First-principles data

crystal & space group & system & theory & volume [Å³/atom] & measured \\
\hline
hcp Cd & - & - & PET-OMAD-S (machine-learned potential) & 21.0 & volume = 21.59 Å³/atom (diffraction) \\
hexagonal ordered Mg$_{0.5}$Zn$_{0.5}$O & P$\bar{6}$m2, hexagonal & +1% isotropic strain within the (0001) plane & LDA & 10.8 & - \\
cubic GaAs & - & +4.5% isotropic strain within the (001) plane & CHGNet 0.3.0+D3(BJ) (machine-learned potential) & 22.7 & unstrained GaAs (F-43m): volume = 22.59 Å³/atom (diffraction) \\
tetragonal HfSiC$_{2}$ & P$\bar{4}$m2, tetragonal & - & r2SCAN & 13.0 & - \\
CsCl-type CaPd & - & - & PBEsol & 20.9 & - \\
Ag3OI & Pm-3m & - & PBEsol+D3(BJ) & 18.1 & - \\
vacancy-ordered double perovskite Cs$_{2}$TiCl$_{6}$ & - & +1.6% isotropic strain within the (001) plane & PET-OMAD-S (machine-learned potential) & 29.8 & unstrained Cs2TiCl6 (Fm-3m): volume = 29.64 Å³/atom (diffraction) \\
tetragonal Al$_{2}$TaRu$_{3}$ & P4/mmm, tetragonal & - & vdW-DF-cx & 14.1 & - \\
monoclinic WAs$_{2}$ & C2/m, monoclinic & - & PET-OMAD-S (machine-learned potential) & 16.7 & - \\
Ni3Sn2Te2 & R-3m & - & PBEsol & 18.6 & - \\
TiWCuNi & F-43m & - & EAM (force field) & 14.1 & - \\
α-GeTe & R3m & +1% biaxial strain in the (0001) plane & PBEsol & 26.5 & unstrained GeTe (Fm-3m): volume = 26.81 Å³/atom (diffraction) \\
zinc-blende GaP & F-43m & - & LDA+SOC & 19.6 & volume = 20.24 Å³/atom (diffraction) \\
zinc-blende InP & F-43m & -0.75% biaxial strain in the (111) plane & PBEsol & 25.1 & unstrained InP (F-43m): volume = 25.27 Å³/atom (diffraction) \\
rutile ZnF$_{2}$ & P4$_{2}$/mnm, tetragonal & at a pressure of 6 GPa & PET-MAD-S 1.6 (machine-learned potential) & 11.0 & ZnF2 (P42/mnm) at ambient pressure: volume = 11.56 Å³/atom (diffraction) \\
D022 TiAl$_{3}$ & - & at a pressure of 6 GPa & rVV10 & 15.1 & - \\
B1 LiF & - & at a pressure of 1.5 GPa & PBE+D3(BJ) & 7.8 & LiF (Fm-3m) at ambient pressure: volume = 8.17 Å³/atom (diffraction) \\
rock-salt CsH & Fm-3m & - & PET-OMAD-S (machine-learned potential) & 30.6 & volume = 32.40 Å³/atom (diffraction) \\
WC-type MoC & - & at a pressure of 20 GPa & r2SCAN & 9.8 & - \\
tetragonal CdSnS$_{2}$ & P$\bar{4}$m2, tetragonal & - & MS2 & 29.3 & - \\
hexagonal AgCuAl$_{2}$ & P$\bar{6}$m2, hexagonal & - & LDA & 14.3 & - \\
tetragonal AlBN$_{2}$ & P$\bar{4}$m2, tetragonal & +2% isotropic strain within the (110) plane & r2SCAN & 8.2 & - \\
tetragonal NbMo$_{3}$ & P4/mmm, tetragonal & - & LDA & 15.5 & - \\
cubic BAs & F-43m & -2.4% biaxial strain in the (111) plane & PET-OMAD-S (machine-learned potential) & 13.1 & unstrained BAs (F-43m): volume = 13.63 Å³/atom (diffraction) \\
TaVGe & P3m1 & - & r2SCAN & 16.4 & - \\
antifluorite K$_{2}$S & - & - & PBE+D3(BJ) & 33.3 & volume = 33.65 Å³/atom (diffraction) \\
cubic ordered KI$_{0.75}$Br$_{0.25}$ & Pm$\bar{3}$m, cubic & - & PBE & 44.3 & - \\
cubic PtIn$_{2}$ & Fm$\bar{3}$m, cubic & - & PET-OMAD-S (machine-learned potential) & 21.6 & volume = 21.48 Å³/atom (diffraction) \\
cubic AlSb & - & at a pressure of 2 GPa & PBEsol & 28.2 & AlSb (F-43m) at ambient pressure: volume = 28.86 Å³/atom (diffraction) \\
TiO2 & Pnma & - & MACE-MPA-0+D3(BJ) (machine-learned potential) & 17.1 & TiO2 (P42/mnm): volume = 10.41 Å³/atom (diffraction) \\
bcc Rb & - & -1.6% isotropic strain within the (001) plane & PBE+SOC & 73.3 & unstrained Rb (Im-3m): volume = 88.37 Å³/atom (77 K, diffraction) \\
antifluorite Mg2Sn & Fm-3m & +3% biaxial strain in the (001) plane & r2SCAN & 26.9 & unstrained Mg2Sn (Fm-3m): volume = 25.80 Å³/atom (diffraction) \\